crystal  space group  theory  remark  result  experiment
CsNH2SO3 (cesium sulfamate)  #62  r²SCAN  -  mean atoms-in-molecules (AIM) basin volume for Cs 36.2 Å3; mean atoms-in-molecules (AIM) basin volume for N 16.6 Å3; mean atoms-in-molecules (AIM) basin volume for H 3.1 Å3; mean atoms-in-molecules (AIM) basin volume for S 4.1 Å3; mean atoms-in-molecules (AIM) basin volume for O 18.7 Å3  -
NaScNb(PO4)3  #161  r²SCAN  -  hole effective mass m_h* in the (001) plane 2.2 m₀; hole effective mass along [001] 7.9 m₀  -
CrH2C4PO4  #64  r2SCAN+rVV10  -  minimum C–O interatomic distance 1.15 Å; minimum H–P interatomic distance 1.41 Å; minimum Cr–C interatomic distance 1.86 Å  -
L12 YPd3  #221  r²SCAN  metallic, and in good metals electrons carry most of the heat  electronic contribution to the thermal conductivity at room temperature (Wiedemann–Franz law) 110 W m⁻¹ K⁻¹; B/G ratio 2.36; speed of sound (longitudinal) 4.67 km/s; shear-wave speed c_s 2.43 km/s; mean sound speed 2.72 km/s; θ_Debye 314 K; minimum lattice thermal conductivity 0.80 W m⁻¹ K⁻¹  Debye temperature = 312 K (polycrystal, calorimetric, low-temperature specific heat)
Sc4Pd2CuAg  R-3m  r²SCAN  -  ε″ (interband, 0.5 eV) 42; ε″ (interband, 0.75 eV) 15; ε″ (interband, 1 eV) 9.0; ε″ (interband, 1.25 eV) 7.4; ε″ (interband, 1.5 eV) 6.0; ε″ (interband, 2 eV) 5.4  -
BaMgF4 (barium magnesium fluoride)  #36  GW (G₀W₀@r2SCAN)  -  theoretical lowest direct bandgap 11.59 eV; renormalisation factor Z at the valence-band maximum 0.81; spectral weight of the quasiparticle peak at the CBM 0.89; theoretical band gap with SOC 11.55 eV; theoretical minimum vertical band gap in the presence of SOC 11.55 eV  optical gap = 9.5 eV (absorption onset from transmission and excitation spectra)
SrHfN2  #122  r²SCAN  -  minimum Hf–N interatomic distance 2.06 Å; minimum Sr–N interatomic distance 2.59 Å  -
Sm3(BO3)S3  P-1  r²SCAN  -  elastic modulus c45 4.0 GPa; elastic modulus c46 1.5 GPa; elastic modulus c56 -3.1 GPa  -
Fe3Co2Ir3  #47  r²SCAN  -  minimum Fe–Ir interatomic distance 2.50 Å; minimum Fe–Co interatomic distance 2.51 Å; minimum Co–Ir interatomic distance 2.61 Å  -
CaPd5In7  #44  r²SCAN  -  C_abs/V of a small sphere in water (400–700 nm) 20 μm²/μm³; C_abs/V of a small sphere in water (700–1350 nm) 4.1 μm²/μm³  -
K2Mg2Be3F12  #198  r²SCAN  -  average K Bader charge 0.92 e; average Mg Bader charge 1.80 e; average Be Bader charge 1.78 e; average F Bader charge -0.90 e  -
MgZnGa4  #47  r²SCAN  -  resistivity–mean free path product along the worst axis 8.05 ×10⁻¹⁶ Ω m²  -
CrMnAs2  #164  r²SCAN  -  electronic DOS at the Fermi energy 0.35 per eV per atom  -
KCeNiS3  #63  r²SCAN  -  hole effective mass along a 1.8 m₀; hole effective mass along [001] 9.0 m₀  -
AcInSn2Br8  P-1  r2SCAN+rVV10  -  minimum Sn–Br interatomic distance 2.71 Å; minimum Ac–Br interatomic distance 3.03 Å; minimum In–Br interatomic distance 3.20 Å  -
BiAsO3  #14  r2SCAN+rVV10  -  mean atoms-in-molecules (AIM) basin volume for Bi 19.1 Å3; mean atoms-in-molecules (AIM) basin volume for As 14.1 Å3; mean atoms-in-molecules (AIM) basin volume for O 13.8 Å3  -